Q: What does LDA give for NiCoSi<sub>2</sub>(010) in No. 26 (17.3 Å slab)?
A: The calculated band gap is 0.0 eV.

Q: What does PBE give for Hf3TiMo2N6 in P-62m?
A: The calculated band gap is 0.0 eV.

Task: estimate the r2SCANh result for SiGeO4 in P63.
Answer: calculated band gap 5.6 eV

Measurements on bulk SiC (3C, F-43m) find a band gap of 2.3 eV (indirect).
Q: What does HSE06@PBE give for the (110) surface of 3C-SiC in F-43m (12.4 Å film, hydrogen-capped)?
A: The calculated band gap is 2.8 eV.

Q: What does PBE give for Sn2GeC in P-4m2?
A: The calculated band gap is 0.0 eV.

Experiment gives bulk As2Se3 (amorphous) an optical gap of 1.76 eV (Tauc plot).
Task: estimate the PBE+D3(BJ) result for a nanosheet of As<sub>2</sub>Se<sub>3</sub> in No. 166 (1-layer-thick film).
Answer: calculated band gap 0.7 eV

Task: estimate the HSE06@PBE result for ordered Sn<sub>0.5</sub>Si<sub>0.5</sub>O<sub>2</sub> in No. 65.
Answer: calculated band gap 4.0 eV

In experiments on Si3N4 (amorphous), the band gap is 5.0 eV (approximate value).
Q: What does HSE06 give for β-Si<sub>3</sub>N<sub>4</sub> in No. 176?
A: The calculated band gap is 5.8 eV.

Q: What does HSE06@PBE give for the (110) surface of vacancy-ordered double perovskite Cs2PbCl6 in Fm-3m (7.7 Å film)?
A: The calculated band gap is 2.7 eV.

Experiment gives bulk ZrO2 (phase not stated) a band gap of 5.8 eV (indirect).
Q: What does PBE0@PBE give for ferroelectric orthorhombic ZrO<sub>2</sub>(100) (8.0 Å slab)?
A: The calculated band gap is 6.3 eV.

Task: estimate the vdW-DF result for the (11-20) surface of ilmenite-type ZnGeO3 in R-3 (5.0 Å film).
Answer: calculated band gap 2.2 eV

Task: estimate the HSE06@PBE result for MgSr<sub>2</sub>B<sub>2</sub>S<sub>6</sub>(100) in No. 12 (14.5 Å slab).
Answer: calculated band gap 2.6 eV

Q: What does r2SCAN+rVV10 give for Ru<sub>5</sub>NbTi<sub>4</sub>(101) in No. 83 (11.2 Å slab)?
A: The calculated band gap is 0.0 eV.

Task: estimate the LDA result for Au<sub>2</sub>PtIr(11-20) in No. 187 (5.5 Å slab).
Answer: calculated band gap 0.0 eV

Task: estimate the HSE06@PBE result for SbPO<sub>4</sub>(010) in No. 11 (18.2 Å slab).
Answer: calculated band gap 4.9 eV

When W0.5Mo0.5S2 (alloy, P63/mmc) is measured, the band gap is 1.4 eV (photoluminescence at ambient conditions).
Q: What does WC give for ordered W<sub>0.5</sub>Mo<sub>0.5</sub>S<sub>2</sub> in No. 8?
A: The calculated band gap is 0.8 eV.